Simulation summary

ordered ZnSe₀.₂₅S₀.₇₅ (P-43m), under an applied pressure of 15 GPa; PBEsol; ε(0): 8.1
InAlO3 (P63/mmc), +0.5% uniaxial strain along [0001]; PBEsol; ε(0): 10.4
ordered Mg₀.₅Zn₀.₅O (R3m), (0001)-plane biaxial strain: +2.4%; r2SCAN; ε(0): 7.6
WMoSe4 (Pmma), +3% biaxial strain in the (100) plane; PBE+D3(BJ); ε(0): 14.5
Ca₃WO₆ (calcium tungsten oxide) (R-3), under an applied pressure of 16 GPa; PBEsol; ε(0): 11.5; vs experimental value: Ca3WO6 (P21/c) at ambient pressure: static permittivity 15.3 (polycrystal, microwave dielectric measurement)
Be₂CaCS (P3m1), (0001)-plane biaxial strain: +1.2%; PBE; ε(0): 15.0
YAlO₃ (yttrium aluminum oxide) (Imma); PBEsol; ε(0): 23.3; vs experimental value: YAlO3 (orthorhombic, Pnma): static permittivity 16 (at 1 MHz)
HfSnO4 (Cm); PBEsol; ε(0): 11.2